Computed values

| Formula | Symmetry | System | Theory | Result | observed |
|---|---|---|---|---|---|
| Cs3AuGe4 | Pmmn | - | r2SCAN | mean atomic volume 36.8 A^3/atom | volume = 35.69 Å³/atom (diffraction) |
| La3Zn3Ge2SbO14 | P321 | (10-10) surface | r2SCAN | ionization potential (IP) 5.95 eV | - |
| Mn5Si3-type Zr5Si3 | P63/mcm | - | r2SCAN | ΔE_f -0.87 eV atom⁻¹ | formation enthalpy = -137.6 kcal/mol (298 K) |
| cubic In₂MgPm | Fm3̄m, cubic | - | r²SCAN+rVV10 | crystallographic density D_x 6.58 g/cm3; E_hull (compound itself excluded from the hull) 142 meV atom⁻¹; density of states at the Fermi energy 0.45 per eV per atom | - |
| triclinic Cd₂Na₁₃ | P1̄, triclinic | (221)-oriented surface | r²SCAN+rVV10 | surface energy 0.31 J/m^2 | - |
| monoclinic Ca₂GeN₄Si | Pc, monoclinic | - | Boltzmann equation in r²SCAN | r2SCAN coherence fraction κ_C/(κ_P + κ_C) at 300 K 2.17 %; κ_L anisotropy (max/min) at 300 K from the r²SCAN phonon BTE 1.57; lattice contribution to the thermal conductivity along the least conducting axis at 300 K, calculated by solving the BTE with the r²SCAN functional 10.55 W/m·K; mean relative phonon linewidth at 300 K (r2SCAN) 1.1 %; orientation-averaged phonon thermal conductivity at 300 K from r²SCAN Boltzmann transport calculations 13.10 W/m·K | - |
| orthorhombic terbium(III) selenide | Pnma, orthorhombic | - | HSE06 | HSE06 BTE lattice thermal conductivity κ_L in the best-conducting direction at 300 K 2.80 W/m·K | - |
| rhombohedral Co₃La₈ | R3̄, rhombohedral | - | r2SCAN | shear elastic modulus 6 GPa; modulus of elasticity 17 GPa | - |